Mg3MoH6 [R-3] by r2SCAN meta-GGA => atomic volume 9.5 Å3/atom
BaHg4F12 [Im-3m] by r2SCAN meta-GGA => atomic volume 19.9 Å3/atom
Cs4CuAuP2 [C2/m, no. 12] by r²SCAN+rVV10 => atomic volume 32.7 Å3/atom
KVHSe2O7 [P21/m, no. 11] by r²SCAN+U => atomic volume 13.9 Å3/atom
La2In3 [Fdd2] by r2SCAN meta-GGA => atomic volume 29.9 Å3/atom
ZrTe6Cl6 [Pbcm] by r²SCAN+rVV10 => atomic volume 30.4 Å3/atom [experiment: volume = 30.28 Å³/atom (diffraction)]
K4RhO5 [I4, no. 79] by r2SCAN meta-GGA => atomic volume 17.3 Å3/atom
HfZr2Au6 [C2/m] by r2SCAN meta-GGA => atomic volume 18.9 Å3/atom